Calculated properties

compound, symmetry, case, method, atomic volume [Å3/atom], measured
triclinic Ba₈Pt₈Te₉O₄₇, P1, NM calculation, r2SCANh, 15.6, -
half-Heusler ZrCoSb, F4̄3m, -, r2SCAN meta-GGA, 18.6, -
monoclinic GdAg₃Br₆, C2, -, r2SCAN+rVV10, 27.9, -
cubic Co₃Ir, Pm3̄m, -, r2SCAN meta-GGA, 12.1, -
orthorhombic U₃Ni₄Si₄, Immm, -, r2SCAN meta-GGA, 16.6, -
orthorhombic Rb₂Se₅, P2₁2₁2₁, -, r2SCAN+rVV10, 31.3, volume = 32.22 Å³/atom (diffraction)
SrZnAl, C2/m, -, r2SCAN meta-GGA, 24.4, -
Ni(SCN)2, C2/m, -, r2SCAN+rVV10, 15.6, "volume = 15.96 Å³/atom (2 K, diffraction)"
tetragonal NbMo₄Si₃, I4/mcm, -, r2SCAN meta-GGA, 14.5, -
rhombohedral K₂PbBe₂F₈, R3̄m, -, r2SCAN+rVV10, 13.0, volume = 13.55 Å³/atom (diffraction)
tetragonal CuAl₃As₂Se₂, P4̄m2, -, r2SCAN+rVV10, 22.0, -
orthorhombic Sc₆Ni₂Ge, Immm, -, r2SCAN meta-GGA, 19.5, -